{"formula": "Ge1 O4 Sn1", "sg": "No. 65", "case": "+1.5% strain applied along the [100] axis", "xc": "AM05", "lowest zone-centre optic mode frequency (negative when imaginary) [cm^-1]": 74.55}
{"formula": "Ge1 Li2 O3", "sg": "No. 36", "case": "+1% biaxial strain parallel to (010)", "xc": "DFT (PBE)", "computed minimum direct band gap [eV]": 3.698, "measured": "unstrained Ge1 Li2 O3 (Cmc21): optical gap 6.0 eV"}